Computed values

crystal & space group & case & theory & remark & result & measured \\
\hline
MgZn2S3 & P3m1 & - & DFT-PBE & - & volume per atom 22 Å³ per atom & - \\
CoMnO$_6$Y$_2$ & No. 187 & +2% biaxial strain in the (11-20) plane & SevenNet-l3i5 (machine-learned potential) & not the ground state & volume per atom 13 Å³ per atom & - \\
GaAlN2 & P3m1 & - & PW91 & - & computed bandgap 2.5 eV & - \\
AsNb$_2$P & No. 44 & +2% biaxial strain in the (100) plane, other dimensions held & MACE-MPA-0 (machine-learned potential) & - & E$_{strained}$ − E$_{unstrained}$ 16.16 meV/atom; half-trace of the in-plane stress tensor (compression negative) 7.250 GPa & - \\
Cu$_2$FeSn & No. 38 & at 4 GPa & DFT-PBE & - & distance from Cu to its farthest first-shell neighbor 2.918 Å; volume strain ε$_V$ -3.338 % & - \\
Ga$_4$SSe$_2$Te & No. 156 & - & DFT (LDA) & - & lowest optical phonon frequency at Γ (imaginary shown as negative) 13.67 cm^-1 & - \\
caesium hexafluoronickelate(IV) (Cs$_2$NiF$_6$) & No. 225 & - & DFT-PBEsol & - & E$_f$ -2.4 eV per atom & - \\
Ba$_4$O$_{10}$PtTi$_2$ & No. 64 & +3% uniaxial strain along [010], other dimensions held & DFT-PBEsol & doubtful & hole effective mass m$_h$* harmonically averaged over directions 2.811 m_e & - \\
LiMg$_6$MnO$_8$ & No. 123 & +2% biaxial strain in the (100) plane & rev-vdW-DF2 & - & magnetic moment 0.2 Bohr magnetons per atom & - \\
Hf3Zr3WN7 & I4mm & - & PET-OMAD-S (machine-learned potential) & - & E$_f$ -1.7 eV per atom & - \\
F$_4$LiV & No. 109 & +2.4% biaxial strain in the (100) plane & DFT-PBEsol & - & lattice parameter c 6.215 Å; ρ 3.337 g/cm^3; average distance from each atom to its closest neighbor 1.923 Å; shortest F–neighbor distance in the first coordination shell 1.888 Å; distance from F to its farthest first-shell neighbor 2.333 Å; out-of-plane strain ε$_⊥$ for the (100) orientation -1.128 % & - \\
BFe$_2$LaSi & No. 63 & - & DFT-PBE & - & magnetic moment 0.4 Bohr magnetons per atom & - \\
BiCa$_2$O$_6$Ta & No. 87 & - & DFT-PBE & - & volume per atom 14 Å³ per atom & - \\
indium(II) telluride (InTe) & No. 187 & - & PBE+D3(BJ) & - & single-crystal elastic constant C33 32.79 GPa; single-crystal elastic constant C44 11.11 GPa & - \\
INaSiSr$_2$ & No. 99 & -2% uniaxial strain along [001] & DFT-PBEsol & - & volume per atom 41 Å³ per atom & - \\
Li3CuF6 & Pna21 & - & SevenNet-0 (machine-learned potential) & - & volume per atom 10 Å³ per atom & - \\
AlBiO$_3$ & No. 140 & on the lattice of InAlO3 & SCAN & - & hole effective mass m$_h$* harmonically averaged over directions 1.044 m_e & - \\
Al$_3$As$_2$GaSb$_2$ & No. 35 & +3.6% biaxial strain in the (001) plane & PET-OMAD-S (machine-learned potential) & - & E$_{strained}$ − E$_{unstrained}$ 16.66 meV/atom; half-trace of the in-plane stress tensor (compression negative) 2.729 GPa & - \\
HfMoS$_4$ & - & two-dimensional crystal & DFT-HSE06 & doubtful: this k-mesh is coarse for a metal & workfunction 6.0 eV & - \\
AlBP$_2$ & No. 160 & - & PBE+D3 & - & volume per atom 16 Å³ per atom & - \\
epsilon-titanium(II) oxide & - & - & DFT-PBEsol & - & energy relative to the C2/m phase -60.27 meV/atom & - \\
stannite-type Cu$_2$FeGeS$_4$ & - & - & DFT-PBE & not the ground state & N(E) within ~0.2 eV of E$_F$ 0.238 states/eV per atom; spin polarization ratio near the Fermi energy -52.42 %; maximum site-projected spin moment 2.994 μ_B & ordered moment 3.5 μB (for Fe, 4.2 K, powder neutron diffraction) \\
GeIr$_4$Si$_3$ & No. 146 & on the lattice of Co4GeSi3 & DFT (LDA) & doubtful & N(E) within ~0.2 eV of E$_F$ 0.066 states/eV per atom & - \\
Ge$_3$O$_8$Sn$_5$ & No. 99 & P4mm order with 33% unlike pairs & rVV10 & - & volume per atom 17 Å³ per atom & - \\